Computed values

Crystal & Space group & System & measured & Theory & Remark & Result \\
\hline
BaAg2SnS4 & I222, orthorhombic & +1% biaxial strain in the (001) plane & - & DFT (PBEsol) & doubtful: the gap is so narrow that the bands may be inverted & hole effective mass m_h* harmonically averaged over directions 0.394 m₀ \\
MnO2 & Pa-3 & - & - & DFT (PBEsol) & - & total magnetic moment per atom 1.00 μ_B/atom \\
Ir4Cd & R-3m, rhombohedral & - & - & vdW-DF & - & electronic density of states near the Fermi level (within about 0.2 eV) 0.994 states/eV per atom \\
Zr2Ni & I4/mcm, tetragonal & - & volume 18.32 Å³/atom (diffraction) & SevenNet-l3i5 (machine-learned potential) & - & average volume per atom 18.5 Å³ per atom \\
Na2CaOF2 & P4/mmm, tetragonal & +1% uniaxial strain along [001], other dimensions held & - & DFT (PBE) & - & strain-induced change in total energy 0.742 meV/atom; longitudinal stress in uniaxial tension (+) or compression (−) 1.370 GPa \\
In3GaTe2Se2 & F222 & +0.75% biaxial strain in the (010) plane & - & DFT (PBE) & - & strain-induced change in total energy 0.473 meV/atom; direction-averaged in-plane stress σ_ip (positive for tension) 0.358 GPa \\
GaAsP2 & - & nanosheet, +1.5% uniaxial strain along a shortest lattice vector & - & HSE06@PBE & - & theoretical minimum direct energy gap 1.173 eV \\
ZrNbAg2 & Amm2, orthorhombic & - & - & DFT (PBE) & - & formation energy from the elements 0.15 eV per atom \\